DFT results

Q: What does BLYP+D3 give for Mg2CdZnS4 (space group Cm)?
A: The ΔHf is -1.35 eV per atom.

Task: estimate the DFT-r2SCAN result for tetragonal LaY₂O₄I (space group #123) (remark: doubtful).
Answer: directionally averaged hole effective mass (harmonic mean) 1.544 m_e

Task: estimate the SevenNet-l3i5 (machine-learned potential) result for orthorhombic lanthanum niobate (space group #36).
Answer: volume 14.2 Å^3/atom
In experiments on LaNbO4 (C2/c), the volume is 13.85 Å³/atom (diffraction).

Q: What does DFT-HSE06 give for tetragonal YScIn₂N₄ (yttrium scandium indium nitride) (space group #119) (biaxially strained by +4.5% in the (001) plane)?
A: The theoretical energy gap is 2.22 eV.

Q: What does MACE-MPA-0+D3(BJ) (machine-learned potential) give for orthorhombic Ga₂BP₃ (space group #44)?
A: The ΔHf is -0.23 eV per atom.

Task: estimate the DFT-PBEsol result for rhombohedral Ba₂CuO₂Cl (space group #166).
Answer: theoretical energy gap 2.26 eV

Q: What does PET-OMat-S (machine-learned potential) give for orthorhombic ScZr₃N₄ (scandium zirconium nitride) (space group #65)?
A: The K0 is 225 GPa.

Task: estimate the DFT-HSE06 result for trigonal NbW₃MoC₅ (niobium tungsten molybdenum carbide) (space group #156).
Answer: theoretical energy gap 0.00 eV

Task: estimate the DFT-r2SCAN result for tetragonal Cr₅Al₄Si (chromium aluminum silicide) (space group #123).
Answer: ΔHf -0.12 eV per atom

Task: estimate the DFT-HSE06 result for monoclinic Tl₂SnCd₂Te₄ (thallium tin cadmium telluride) (space group #12).
Answer: theoretical energy gap 0.96 eV

Task: estimate the DFT-PBEsol result for tetragonal LiAgB₂Se₄ (space group #82).
Answer: static relative permittivity 9.6

Q: What does PET-OMAD-S (machine-learned potential) give for orthorhombic Sc₆AlN₇ (scandium aluminum nitride) (space group #71) (biaxially strained by +1.6% in the (001) plane)?
A: The lowest Γ-point phonon frequency excluding acoustic modes (imaginary reported as negative) is -109.6 1/cm.

Task: estimate the DFT (LDA) result for RuAl (space group Pm).
Answer: average DOS within approximately ±0.2 eV of the Fermi level 0.619 states/eV per atom

Task: estimate the DFT-r2SCAN result for tetragonal intermetallic Ti₅Pt₃ (space group #123).
Answer: volumetric mass density 10.79 g/cc, average nearest-neighbour interatomic distance 2.728 Å, cell length a 3.197 Å, unit cell dimension c 12.41 Å and avg. 1NN shell distance (Pt site) 2.871 Å

Q: What does DFT-r2SCAN give for tetragonal Ba₂TaSnO₆ (barium tantalum tin oxide) (space group #123) (+0.75% strain applied along the [110] axis)?
A: The lowest Γ-point phonon frequency excluding acoustic modes (imaginary reported as negative) is 53.34 1/cm.

Task: estimate the optPBE-vdW result for orthorhombic silicon disulfide (+3% strain applied along the [100] axis).
Answer: strain-induced change in total energy 0.338 meV per atom and uniaxial stress σ (positive in tension) 0.177 GPa